How well do first-principles methods describe Sr3MgGeN4 (Pnna)?

### Volume
| source | value | notes |
|---|---|---|
| r²SCAN | 16.38 Å³/atom | calculated |
| HSE | 16.32 Å³/atom | calculated |
| lab | 16.37 Å³/atom | diffraction |